Calculated properties

## Mg2PdZn (P4/mmm), -3% uniaxial strain along [110], other dimensions held
DFT (LDA) results
density of electronic states g(E) within roughly 0.2 eV on either side of the Fermi level: 0.292 states/eV per atom
stress along the uniaxial loading direction (positive for tension): -5.524 GPa

## GeSb<sub>2</sub>STe<sub>3</sub>, freestanding sheet, uniaxial ε = +1.6% along the shortest lattice translation
rVV10 results
remark: doubtful
conduction band minimum below the vacuum level: 4.42 eV

## cubic monostrontium ruthenate
DFT (LDA) results
density of electronic states g(E) within roughly 0.2 eV on either side of the Fermi level: 0.727 states/eV per atom
spin polarization near the Fermi level: 10.35 %
largest on-site spin moment: 0.741 Bohr magnetons
measured: SrRuO3 (Pnma): ordered moment 1.4 μB (for Ru, neutron powder diffraction)

## Ga3AlN4 (Cm), Cm order with 33% unlike pairs
DFT-PBE results
unit cell dimension a: 10.58 angstrom
b lattice parameter: 3.191 angstrom
c-axis length: 11.05 angstrom
theoretical density: 5.283 g/cm3
average distance from each atom to its closest neighbor: 1.938 angstrom
conventional unit cell angle β: 100.1 degrees

## rhombohedral ordered In<sub>0.75</sub>Al<sub>0.25</sub>N (R3m), (10-10) biaxial strain, ε = -3%
DFT-PBEsol results
remark: doubtful
energy relative to the unstrained structure: 21.58 meV/atom

## monoclinic Al<sub>9</sub>NbZr<sub>2</sub> (C2/m)
DFT-PBEsol results
density of electronic states g(E) within roughly 0.4 eV on either side of the Fermi level: 0.304 states/eV per atom

## orthorhombic CoGdGeSi<sub>2</sub> (Cmmm)
PBE+U results
total magnetic moment per atom: 1.44 Bohr magnetons per atom

## orthorhombic AlIn<sub>2</sub>N<sub>3</sub> (Cmc2<sub>1</sub>)
HSE06@PBE results
calculated VBM–CBM gap: 1.45 eV

## monoclinic ordered NbW<sub>0.5</sub>Mo<sub>0.5</sub>S<sub>4</sub> (Cm), (100) biaxial strain, ε = -3.6%
PBE+D3(BJ) results
unit cell dimension a: 12.01 angstrom
b lattice parameter: 3.115 angstrom
c-axis length: 10.82 angstrom
theoretical density: 5.994 g/cm3
average distance from each atom to its closest neighbor: 2.399 angstrom
distance from molybdenum to the closest atom in its first coordination shell: 2.392 angstrom

## orthorhombic LiInTe<sub>2</sub> (lithium indium ditelluride) (Imma)
DFT-PBEsol results
V/N: 26.2 Å³ per atom

## corundum-type chromic oxide, under 5 GPa
rev-vdW-DF2 results
largest on-site spin moment: 2.594 Bohr magnetons
measured: Cr2O3 (corundum, R-3c) at ambient pressure: ordered moment 2.76 μB (for Cr)

## monoclinic ordered NiSi<sub>0.25</sub>Ge<sub>0.75</sub> (Pm)
DFT-PBE results
density of electronic states g(E) within roughly 0.2 eV on either side of the Fermi level: 0.321 states/eV per atom

## tetragonal V<sub>2</sub>Se<sub>5</sub> (I4/mmm)
PET-OMAD-S (machine-learned potential) results
elastic stiffness constant C<sub>11</sub>: 55.99 GPa
elastic stiffness constant C<sub>12</sub>: 87.30 GPa
elastic stiffness constant C<sub>13</sub>: 36.97 GPa
elastic stiffness constant C<sub>33</sub>: 42.07 GPa
elastic stiffness constant C<sub>44</sub>: 7.40 GPa

## tetragonal ordered PbS<sub>0.5</sub>Se<sub>0.5</sub> (P4/mmm)
DFT-r2SCAN results
remark: doubtful: it includes the strain energy of another functional's geometry
ΔE (vs. R3m phase): -249.6 meV/atom

## cubic PtGe (platinum monogermanide) (F-43m)
PET-OMAD-S (machine-learned potential) results
G<sub>Hill</sub>: 1.50 GPa
Hill-averaged Young's modulus: 4.49 GPa
elastic stiffness constant C<sub>11</sub>: 119.4 GPa
elastic stiffness constant C<sub>12</sub>: 109.8 GPa
elastic stiffness constant C<sub>44</sub>: 0.50 GPa
isotropic Poisson ratio (VRH): 0.493

## orthorhombic Ga<sub>4</sub>NAs<sub>3</sub> (Cmmm)
DFT-r2SCAN results
density of electronic states g(E) within roughly 0.2 eV on either side of the Fermi level: 0.419 states/eV per atom